Calculated properties

## NbS₂ (space group P4₂/mnm)
HSE06 hybrid DFT results
computed electronic band gap: 0.00 eV
experiment: NbS2 (P63/mmc): band gap = 0 eV (a metal, no gap)

## Hf₄Si₂GeZn (space group P-6m2)
DFT (PBEsol) results
computed electronic band gap: 0.00 eV